Computed values

With GGA-PBEsol, we obtain for Bi2Ba3 (space group P-3m1, #164) a volume of 45 Å³/atom.

With GGA-PBEsol, we obtain for In2ZnS2Se2 (space group C2, #5) a volume of 25 Å³/atom.

Calculations on NiPd3Co4 (space group C222) with optPBE-vdW yield a volume of 13 Å³/atom.

With DFT-LDA, we obtain for Ge4TeSe7 (space group P3m1, #156) a volume of 22 Å³/atom.

With HISS, we obtain for BiAg3S2Te2 (space group C2, #5) a volume of 29 Å³/atom.

Calculations on VCsI6 (space group C2/m, #12) with GGA-PBEsol yield a volume of 41 Å³/atom.

Experiment gives ZnO (P63mc) a volume of 11.90 Å³/atom (293 K, diffraction). Calculations on ZnO (space group F-43m, #216) with r²SCAN+D3(BJ) yield a volume of 12 Å³/atom.

Calculations on WSTe (space group R3m, #160) (under an applied pressure of 3 GPa) with DFT-LDA yield a volume of 19 Å³/atom.

With PET-OMat-S (machine-learned potential), we obtain for BaMgPd2Zn2 (space group P-3m1) a volume of 22 Å³/atom.

Calculations on CdZnBeTe3 (space group Cc, #9) with GGA-PBEsol yield a volume of 28 Å³/atom.

Calculations on BiNbBaO6 (space group P312, #149) with GGA-PBEsol yield a volume of 16 Å³/atom.

With r²SCAN, we obtain for GaPtZrLi (space group F-43m, #216) ((001)-plane biaxial strain: +4.5%) a volume of 16 Å³/atom.

Calculations on In3AlS6 (space group Cm) with HSE06+D3 yield a volume of 23 Å³/atom.

With GGA-PBEsol, we obtain for Ta6CN5 (space group R32, #155) a volume of 11 Å³/atom.

Calculations on Ti3Hf (space group Cmcm, #63) with PET-OMat-S (machine-learned potential) yield a volume of 19 Å³/atom.

Calculations on Ga2MgO4 (space group Cmcm, #63) with GGA-PBEsol yield a volume of 9 Å³/atom.

With PET-OMat-S (machine-learned potential), we obtain for Zn2Mg2SeS3 (space group C2, #5) a volume of 22 Å³/atom.

Calculations on H5NBr2 (space group Imm2, #44) with vdW-DF3-opt2 yield a volume of 16 Å³/atom.

With MACE-MPA-0+D3(BJ) (machine-learned potential), we obtain for Hg2AgI5 (space group P1, #1) a volume of 39 Å³/atom.

Calculations on V4Ta2ZrHfGe4 (space group I4mm, #107) with GGA-PBEsol yield a volume of 16 Å³/atom.

Calculations on AgGe2P3 (space group Cm) with HSE yield a volume of 21 Å³/atom.

Calculations on HfS2 (space group R-3m, #166) (under an applied pressure of 1.5 GPa) with rev-vdW-DF2 yield a volume of 22 Å³/atom.

Calculations on InSbS3 (space group Cmc21, #36) with rVV10 yield a volume of 25 Å³/atom.

With vdW-DF3-opt1, we obtain for Ti3InN (space group Pm-3m) a volume of 14 Å³/atom.